| Compound | Space group | Case | Theory | Remark | Calculated energy band gap [eV] | observed |
|---|---|---|---|---|---|---|
| BaSnTe2 | R-3m | using the BaHgTe2 cell parameters | HSE06@PBE | - | 1.6 | - |
| MgCuP | Pnma | ε_biax = +2% in the (100) plane, all other strains zero | r²SCAN+rVV10 | - | 0.3 | - |
| AgBiOTe | P4/nmm | - | revTPSS | doubtful: the gap is so narrow that the bands may be crossed or inverted | 0.1 | - |
| half-Heusler ZrCoBi | - | ε_[110] = -0.75%, uniaxial | B3LYP | - | 1.9 | - |
| PbSe | Cmcm | - | HSE06 | - | 1.3 | PbSe (phase not stated): band gap 0.26 eV (298 K, direct, at L, optical absorption) |
| Bi2SbGaTe6 | Cm | (100) biaxial strain, ε = -0.75% | rev-vdW-DF2 | - | 0.0 | - |
| ScGe2TaO6 | Fm-3m | - | PBE | - | 1.6 | - |
| Ni2InBi | Immm | using the Ni2InSb cell parameters | PBE | - | 0.0 | - |
| KScO2 | I41/amd | - | vdW-DF | - | 2.7 | - |
| CuAl3 | I4/mmm | on the lattice of AgAl3 | PBE | - | 0.0 | - |
| KYTi2O6 | P4/mmm | pressurized to 3 GPa | r2SCAN | - | 2.2 | - |
| MoSTe | R3m | ε_biax = +2.4% in the (0001) plane, all other strains zero | PBE+D3(BJ) | - | 0.3 | - |
| WCrO6 | P4/mmm | using the WMoO6 cell parameters | SCAN | doubtful | 0.0 | - |
| HfSnP2I2 | Pm | - | rev-vdW-DF2 | - | 0.0 | - |
| VSn3S6Se2 | P2/m | - | PBE+D3(BJ) | - | 0.0 | - |
| Li12Au4SO11 | Amm2 | under uniaxial strain of +1.5% in the [010] direction, other dimensions fixed | r2SCAN | - | 1.8 | - |
| BiSbTe3 | - | two-dimensional structure, under an in-plane biaxial strain of +1.5% | rSCAN | - | 0.9 | - |
| Rb3Ge3Br2ClI6 | Cm | (001) biaxial strain, ε = +1.5% | HSE06@PBE | - | 0.9 | - |
| ordered Al0.5In0.5N | P3m1 | - | PBE0 | - | 2.7 | Al0.5In0.5N (alloy, wurtzite, P63mc): optical gap 2.56 eV (film, sputtered on sapphire, degenerate n-type 10^20-10^21 cm-3, Burstein-Moss shifted) |
| ordered Mg0.25Zn0.75O | Pmm2 | ε_[100] = +1.6%, uniaxial | GW (G0W0 from PBE) | - | 2.4 | Mg0.25Zn0.75O (alloy, P63mc): band gap 3.83 eV (film, optical absorption) |
| SrTiO3 | R3m | ε_biax = +2.25% in the (11-20) plane, all other strains zero | r²SCANh | doubtful: the cells may differ in a second way, such as a distortion that only some of them made, so their differences needn't come from the stated change | 3.5 | unstrained SrTiO3 (perovskite): band gap 3.2 eV (approximate value) |
| Cs2AuMnCl6 | P-3m1 | - | r2SCAN | - | 0.0 | - |
| rock-salt ZnO | Fm-3m | - | PBE | - | 0.9 | ZnO (P63mc): band gap 3.4 eV |
| In2Ga3AuBi6 | P3m1 | using the In2Ga3AuSb6 cell parameters | PBE+D3(BJ) | - | 0.0 | - |
| AuScSn2O6 | Pmm2 | pressurized to 5 GPa | PBE | - | 0.7 | - |
| zinc-blende SiGe | F-43m | - | HSE06@PBE | - | 1.1 | Si0.5Ge0.5 (alloy, amorphous): optical gap 1.45 eV (film, hydrogenated a-Si,Ge:H, about 50 at.% Ge, glow discharge, Tauc plot) |
| ordered Sn0.5Si0.5O2 | Cmmm | (100) biaxial strain, ε = -0.8% | HSE06@PBE | - | 3.8 | - |
| BN | P-6m2 | pressurized to 0.5 GPa | LDA | - | 4.1 | BN (P-6m2) at ambient pressure: optical gap 6.04 eV (deep-UV cryogenic micro-photoluminescence of the exciton) |
| Sc4InN5 | I4/m | -1% biaxial strain in the (001) plane | HSE06 | - | 2.0 | - |
| ZrPtS4 | C2/m | under uniaxial strain of +1.6% in the [001] direction, other dimensions fixed | LDA | - | 0.3 | - |
| zinc-blende BP | F-43m | - | GW (G0W0 from PBEsol) | - | 1.9 | band gap 2.0 eV (300 K) |
| RuNiGeSi | Pm | on the lattice of CoNiGeSi | PBE | - | 0.0 | - |